First-principles data

According to PBE+D3(BJ), Ga2AlP3 [P3m1, No. 156] has a calculated minimum direct band gap of 1.496 eV.
According to DFT-PBEsol, In4P2AsSb [Cm, No. 8] has an incompressibility of 56 GPa.
At the PET-OMat-S (machine-learned potential) level, Co2CuAl3 [C2/m, No. 12] ((001)-plane biaxial strain: -3.6%, cell clamped out of plane) shows a ΔE vs. the undeformed cell of 34.24 meV/atom and a mean in-plane stress σ_∥ (positive = tensile) of -13.25 GPa.
At the DFT-r2SCAN level, stannite Cu2ZnSiTe4 shows a cell volume per atom of 26.6 Å³ per atom.
According to DFT-PBEsol, Sc3AlO6 [Pm, No. 6] has a crystal density of 3.737 g cm⁻³, a mean nearest-neighbour distance of 1.984 Å, a lattice parameter a of 5.906 Å, a b of 3.232 Å, a lattice constant c of 6.329 Å and a β angle of the conventional unit cell of 108.5 °.
According to revTPSS, indium monoselenide (InSe) [I4/mcm, No. 140] (remark: doubtful: it includes the strain energy of another functional's geometry) has an E_f of -0.45 eV/atom. When InSe (phase not stated) is measured, the formation enthalpy is -120 kJ/mol.
According to optB88-vdW, CaAl2Ge2 [P-3m1, No. 164] has an average DOS within approximately ±0.2 eV of the Fermi level of 0.093 states/eV per atom.
According to DFT-PBEsol, B20 RuGe [P213, No. 198] (-3% (001) biaxial strain) has a crystal density of 10.47 g cm⁻³, a mean nearest-neighbour distance of 2.421 Å, a shortest Ge–X distance (X in the first shell) of 2.421 Å, a longest Ge bond length in the first coordination shell of 3.045 Å and a strain component in the direction normal to (001) of 4.000 %.
At the PW91 level, BaAu2O4 [I41/a] shows an E_f of -1.17 eV/atom.
At the DFT (LDA) level, germanium monosulfide (GeS) [P63mc, No. 186] shows a calculated VBM–CBM gap of 0.83 eV. Experiment gives GeS (orthorhombic, Pnma) a band gap of 1.74 eV (4.2 K).
According to PET-MAD-S 1.6 (machine-learned potential), Ga3P2As [P3m1, No. 156] has a cell volume per atom of 21.0 Å³ per atom.
According to SCC-DFTB (tight binding), R8 silicon has a cell volume per atom of 18.2 Å³ per atom. As measured, Si (Fd-3m) has a volume of 20.02 Å³/atom (298 K, diffraction).
At the DFT-PBEsol level, thorium germanate (ThGeO4) [I41/a, No. 88] shows an effective mass of electrons of 0.57 m_e.
At the SevenNet-0 (machine-learned potential) level, CdZn3O4 [Cm, No. 8] shows a minimum optical phonon frequency ω_min at the Γ point (imaginary modes negative) of 67.31 1/cm.
According to GFN1-xTB (tight binding), In5ScN6 [R3, No. 146] has a cell volume per atom of 14.5 Å³ per atom.
At the DFT-PBEsol level, SnGeSiSe6 [P2, No. 3] (+0.8% (100) biaxial strain) (remark: doubtful: the gap is so narrow that the bands may be inverted) shows an effective mass of electrons of 0.08 m_e.
At the Tersoff (force field) level, 4H-silicon carbide (-3.6% (0001) biaxial strain) shows a cell volume per atom of 9.7 Å³ per atom. In experiments on unstrained SiC (R3m), the volume is 10.36 Å³/atom (diffraction).
According to DFT-r2SCAN, AlBNP [P3m1, No. 156] has an E_f of -0.90 eV/atom.
At the DFT-PBE level, Al2TaNbO8 [Cm, No. 8] ((010)-plane biaxial strain: +2%, cell clamped out of plane) shows a ΔE vs. the undeformed cell of 11.39 meV/atom and a mean in-plane stress σ_∥ (positive = tensile) of 7.557 GPa.
At the rev-vdW-DF2 level, TaWS3Se [P3m1, No. 156] shows a cell volume per atom of 19.3 Å³ per atom.
At the rev-vdW-DF2 level, Pb4C3Ge [P3m1, No. 156] shows an average DOS within approximately ±0.2 eV of the Fermi level of 0.321 states/eV per atom.
According to DFT-PBE, In4PAsSb2 [R3m, No. 160] ((0001)-plane biaxial strain: -1.5%, cell clamped out of plane) (remark: doubtful) has an average DOS within approximately ±0.2 eV of the Fermi level of 0.047 states/eV per atom.
At the PET-MAD-S 1.6 (machine-learned potential) level, a 2D slab of gallium selenide (GaSe) (uniaxial strain of -0.5% parallel to the shortest primitive vector) shows a ΔE vs. the undeformed cell of 0.186 meV/atom and a σ_2D (uniaxial, tensile positive) of -0.382 N/m.
According to DFT-PBEsol, Al4PAs3 [Amm2, No. 38] ([001]–[010] shear strain: +5.4%) has a minimum optical phonon frequency ω_min at the Γ point (imaginary modes negative) of 69.97 1/cm.